DFT-PBE gives tantalum substituting for molybdenum in MoSiC2 [P63mc, #186] (doped with 12.5% tantalum) a cell parameter a of 3.125 Å, a lattice parameter c of 11.18 Å, a mean dopant-site bond length (CN = 4) of 2.108 Å and a relative change in volume per atom of 0.697 %.
PBE+D3(BJ) gives vanadium substituting for titanium in TiZrS4 [P-3m1, #164] (1 out of 4) a cell parameter a of 3.493 Å, a lattice parameter c of 11.18 Å, a mean dopant-site bond length (CN = 6) of 2.404 Å and a relative change in volume per atom of -1.387 %.
DFT-PBE predicts that hafnium substituting for titanium (10-fold site) in TiZrGe2Si2 [P2, #3] (doped with 25% hafnium) has a cell parameter a of 5.099 Å, a lattice constant b of 8.732 Å, a lattice parameter c of 5.153 Å, a mean dopant-site bond length (CN = 10) of 2.851 Å and a relative change in volume per atom of 1.501 %.
DFT-r2SCAN gives PbSbS2Br [C2/m, #12] a cell parameter a of 13.96 Å, a lattice constant b of 4.035 Å and a lattice parameter c of 10.32 Å.
DFT-r2SCAN predicts that bromine substituting for nitrogen in NaCl-type ThN (1 out of 16) has a cell parameter a of 5.218 Å, a mean dopant-site bond length (CN = 6) of 2.807 Å and a relative change in volume per atom of 2.853 %.
DFT-PBE predicts that lead substituting for tantalum in TaP [P-6m2, #187] (1 out of 18) has a cell parameter a of 3.349 Å, a lattice parameter c of 3.356 Å, a mean dopant-site bond length (CN = 6) of 2.715 Å and a relative change in volume per atom of 2.365 %.
DFT-PBEsol gives germanium substituting for silicon (site 3 of 4) in SnSi4C5 [P3m1, #156] (1 out of 12) a cell parameter a of 3.185 Å, a lattice parameter c of 13.10 Å, a mean dopant-site bond length (CN = 4) of 1.996 Å and a relative change in volume per atom of 0.912 %.
DFT-PBEsol gives L12 Ni3Fe [Pm-3m] a cell parameter a of 3.488 Å, a density of 9.077 g/cm^3, an average distance from each atom to its closest neighbor of 2.466 Å and a minimum nearest-neighbour distance of 2.466 Å. In experiments on it, a = 3.55 Å (cP4).
DFT-PBEsol gives phosphorus substituting for oxygen (next to 3 Cd and 1 Zn) in Zn2CdMgO4 [R3m, #160] (doped with 6.25% phosphorus) a cell parameter a of 3.293 Å, a lattice parameter c of 33.70 Å, a mean dopant-site bond length (CN = 4) of 2.361 Å and a relative change in volume per atom of 2.690 %.
DFT-PBEsol gives Se substituting for P (site 1 of 3) in In4Ga2P3As3 [P3m1] (11.1% Se) a cell parameter a of 4.164 Å, a lattice parameter c of 20.24 Å, a mean dopant-site bond length (CN = 4) of 2.680 Å and a relative change in volume per atom of 1.450 %.
DFT-PBEsol predicts that pyrite-type CdS2 [Pa-3] has a cell parameter a of 6.290 Å, a density of 4.711 g/cm^3, an average distance from each atom to its closest neighbor of 2.282 Å and a minimum nearest-neighbour distance of 2.081 Å. As measured, it has a = 6.303 Å (powder).
PBE+D3(BJ) gives vanadium substituting for tin in SnWSe4 [P-6m2, #187] (1 out of 4) a cell parameter a of 3.444 Å, a lattice parameter c of 12.74 Å, a mean dopant-site bond length (CN = 6) of 2.483 Å and a relative change in volume per atom of -2.331 %.